delta′-LiAl3 (space group Pm-3m, #221)
functional: r²SCAN
atomic volume: 16.0 Å3/atom

Cu16Zn8TiSn7S32 (space group Cm, #8)
functional: r2SCANh
atomic volume: 19.7 Å3/atom

Sr3PaO6 (space group R-3)
functional: r²SCAN
atomic volume: 17.9 Å3/atom

ZrBeB (space group P63/mmc, #194)
functional: r²SCAN
atomic volume: 11.7 Å3/atom

MgGeP2 (space group I-42d)
functional: optB86b-vdW
atomic volume: 22.2 Å3/atom

Mg7Tl5 (space group C2/m)
functional: r2SCAN+rVV10
atomic volume: 23.8 Å3/atom

Tc2Ge (space group I4/mmm, #139)
functional: r²SCAN
atomic volume: 13.9 Å3/atom

Hf5Au3 (space group P4/mmm)
functional: r²SCAN
atomic volume: 20.1 Å3/atom

AuAlTeS (space group Cc, #9)
functional: r2SCAN+rVV10
atomic volume: 25.1 Å3/atom

Ca3Os4Ge4 (space group I-43m)
functional: r²SCAN
atomic volume: 19.9 Å3/atom

defect chalcopyrite ZnGa2S4
functional: r2SCAN+rVV10
atomic volume: 20.6 Å3/atom

Gd3AlO6 (space group Cmc21, #36)
functional: r²SCAN
atomic volume: 13.6 Å3/atom

TiVO4 (space group P2/c, #13)
functional: r2SCAN+U
atomic volume: 10.0 Å3/atom

Ba4Pt3O9 (space group P1, #1)
functional: r2SCAN+rVV10
atomic volume: 15.7 Å3/atom

KYP2O7 (space group Cmcm, #63)
functional: r²SCAN
atomic volume: 14.7 Å3/atom

Bi2MnTe4 (space group R-3m, #166)
functional: vdW-DF-cx
atomic volume: 30.8 Å3/atom
experiment: volume 31.69 Å³/atom (diffraction)

Zr15GeO32 (space group P1, #1)
functional: r²SCAN
atomic volume: 11.7 Å3/atom

Cr3GeN (space group P-421m, #113)
functional: r²SCAN
atomic volume: 12.6 Å3/atom
experiment: volume 11.59 Å³/atom (diffraction)

Ca3Cu3Ga8 (space group Immm, #71)
functional: r²SCAN
atomic volume: 17.8 Å3/atom

ZnZrNb2O8 (space group P2, #3)
functional: r²SCAN
atomic volume: 11.7 Å3/atom

Al2SbP (space group P-4m2)
functional: r²SCAN
atomic volume: 24.6 Å3/atom

CaInI3 (space group Cmcm, #63)
functional: r2SCAN+rVV10
atomic volume: 38.9 Å3/atom

CuCdGaS3 (space group C2221)
functional: r²SCAN
atomic volume: 20.7 Å3/atom

MnNi3Ge2 (space group P21/m, #11)
functional: r2SCAN+rVV10
atomic volume: 12.4 Å3/atom

TiNbB3 (space group Cmcm, #63)
functional: r²SCAN
atomic volume: 9.7 Å3/atom

Cd3SiO5 (space group P4/nmm, #129)
functional: HSE
atomic volume: 13.0 Å3/atom

Ag4Zn7BeIn4Te16 (space group I-4)
functional: HSEsol
atomic volume: 29.8 Å3/atom

B27-TiB
functional: r²SCAN
atomic volume: 10.6 Å3/atom
experiment: volume 10.67 Å³/atom (diffraction)

Ca3Al2N4 (space group C2/c, #15)
functional: r2SCAN+rVV10
atomic volume: 13.1 Å3/atom
experiment: volume 13.42 Å³/atom (293 K, diffraction)

LiAlCl4 (space group P-42c, #112)
functional: r²SCAN
atomic volume: 26.5 Å3/atom
experiment: LiAlCl4 (P21/c): volume 24.63 Å³/atom (diffraction)

CoSn-type PtTl
functional: r2SCAN+rVV10
atomic volume: 21.5 Å3/atom

Dy3Y2Se7 (space group C2/m)
functional: r²SCAN
atomic volume: 25.9 Å3/atom